Simulation summary

The (110) surface of VAu4 (I4/m) (4.6 Å film) was studied in rSCAN, where its density of states within about 0.2 eV of the Fermi energy equals 0.476 states/eV per atom, its spin polarization P close to the Fermi level equals 33.16 % and its largest atomic spin magnetic moment equals 2.279 Bohr magnetons.

Within PBE+D3(BJ), Bi substituting for Mo (Bi_Mo) in MoS₄V (P6̄m2) (1 of 4 replaced) is found to have a cell length a of 3.252 Å, a c lattice constant of 11.62 Å, a doped-site bond distance d_avg, averaged over the 6 nearest neighbours of 2.627 Å and an atomic volume change ΔΩ/Ω_0 of 5.199 %.

Sb substituting for S (SbS) (next to 1 Mo and 2 W) in MoSSe₃W (Cm) (1 of 4 replaced) was studied in PET-OMat-S+D3(BJ) (machine-learned potential), where its ΔE_sub equals 2.1 eV.

A neutral Y vacancy defect (VY) in GaN₄Sc₂Y (R3m) (32-atom host supercell, chemical potentials taken from the elemental phases) was studied in DFT-PBE, where its E_f equals 7.4 eV.

Within DFT (r2SCAN), a sheet of PbSi3C3Sn (P3m1) (2 layers) (remark: doubtful: the k-mesh, or the interpolation on it, may be too coarse) is found to have a density of states within about 0.2 eV of the Fermi energy of 0.183 states/eV per atom.

A (001) thin film of GeRuTi (around 12 Å in thickness, indices relative to the ordered structure's axes, outermost Ti exchanged for W) was studied in DFT (LDA), where its vacuum work function equals 4.4 eV.

Within DFT-PBEsol, Co₆MnPt (P4/mmm) (remark: doubtful) is found to have a density of states within about 0.4 eV of the Fermi energy of 1.572 states/eV per atom and a spin polarization P close to the Fermi level of -12.20 %.

Within HSE06@PBE, the (001) facet of lime (calcium oxide) (d_slab = 9.6 Å) is found to have an E_vac − E_CBM of 1.0 eV. Experiment gives CaO (Fm-3m) an electron affinity of 0.8 eV (approximate).

Within DFT (r2SCAN), titanium dioxide-B is found to have an average volume per atom of 12 Å3/atom. As measured, TiO2 (P42/mnm) has a volume of 10.41 Å³/atom (diffraction).

Within revPBE, Bi substituting for Sn (BiSn) in Se₄SnZr (P3̄m1) (1 of 4 replaced) (remark: doubtful: it includes the strain energy of another functional's geometry) is found to have a ΔE_sub of 0.8 eV.

The (100) surface of SnSi (I-4m2) (16.1 Å film) was studied in DFT-PBE, where its mean nearest-neighbour (NN) spacing equals 2.752 Å, its separation of the film's two opposite outermost atomic planes equals 13.58 Å and its minimum interatomic distance equals 2.737 Å.

Within PBE+D3(BJ), Ge substituting for Sb in BiSbSe3 (R3m) (1 in 7) (remark: doubtful: the moment doesn't fit the electron count, so bands are partly filled on this k-mesh) is found to have a total spin moment per cell of 0.684 Bohr magnetons and a largest atomic spin magnetic moment of 0.071 Bohr magnetons.